Computed values

r2SCAN meta-GGA gives aluminum on the zinc site (Al_Zn) in MgZnO2 (Pmn2_1) (site fraction 1/8) a calculated widest gap near the Fermi level of 2.384 eV and a calculated gap between filled and empty levels of 0.000 eV. Measurements on Mg0.5Zn0.5O (alloy) find a band gap of 4.5 eV (film). HSE06@PBE gives a sheet of CdPb3O4 (P4mm) (2 layers thick) a calculated smallest direct gap of 2.534 eV. DFT (PBE) predicts that HfSnTi2O8 (C2) has a volume of 11.0 Å³/atom. PET-MAD-S 1.6+D3(BJ) (machine-learned potential) gives SnPtS2Se2 (Pm) a shear modulus (Hill average) of 26.26 GPa, a Young's modulus (Hill average) of 65.58 GPa and a Poisson's ratio (Hill average) of 0.249. DFT (PBE) predicts that the (1 1 0) HfTiN2 surface (P4/mmm) (4.4 Å slab) (remark: doubtful: it includes the strain energy of another functional's geometry) has a surface energy of 1.37 J/m2. DFT (PBE) predicts that germanium on the nitrogen site (Ge_N) (next to 3 Al and 1 In) in ScInAl2N4 (Pm) (site fraction 1/16) has a net spin moment of the cell of 1 μB and a largest spin moment on one atom of 0.175 μB. PBE+D3(BJ) predicts that germanium on the aluminum site (Ge_Al) (4-fold site) in Al2NP (R3m) (site fraction 1/14) has a calculated gap between filled and empty levels of 0.000 eV. PW91 gives sulfur on the nitrogen site (S_N) (next to 1 Si) in ZnSiN2 (R3m) (site fraction 1/14) (remark: doubtful: it includes the strain energy of another functional's geometry) a substitution energy of 1.96 eV. B3LYP predicts that a neutral fluorine-site vacancy (V_F) in KBe2BO3F2 (R32) (36-atom supercell) has a calculated widest gap near the Fermi level of 5.601 eV, a calculated gap between filled and empty levels of 1.823 eV, a net spin moment of the cell of 1 μB and a largest spin moment on one atom of 0.056 μB. When undoped KBe2BO3F2 (R32) is measured, the optical gap is 8.43 eV (UV absorption edge). HSE06@PBE gives the (1 0 0) Ga5P2As3 surface (Imm2) (7.9 Å slab) (remark: doubtful: the k-points may have missed a band edge, or a crossing of bands) an electron affinity of 3.73 eV. LAK predicts that Co4HfZrSi2Ge2 (Amm2) (remark: doubtful: it includes the strain energy of another functional's geometry) has an energy of formation of -0.38 eV/atom. r2SCAN meta-GGA predicts that B1 KBr has a highest zone-centre vibration of the computed cell of 126.0 cm⁻¹. r2SCAN meta-GGA gives the (11-20) AlBN2 surface (R3m) (5.7 Å slab) (remark: doubtful: the cells may differ in a second way, such as a distortion that only some of them made, so their differences needn't come from the stated change) an electron affinity of 2.31 eV. DFT (PBEsol) predicts that the (1 1 1) CaCd3 surface (Pm-3m) (13.2 Å slab) has a mean distance to the nearest neighbour of 3.127 Å, a distance between the film's outermost nuclei of 10.79 Å and a shortest distance between two atoms of 3.040 Å. PET-OMat-S (machine-learned potential) gives a neutral niobium-on-titanium antisite (Nb_Ti) in TiNbSi4 (Amm2) (30-atom supercell, elemental reference states) a defect formation energy of 0.43 eV. LAK predicts that a neutral carbon-on-nitrogen antisite (C_N) in Hf2Zr2C3N (R3m) (32-atom supercell, elemental reference states) (remark: doubtful: it includes the strain energy of another functional's geometry) has a defect formation energy of 1.97 eV.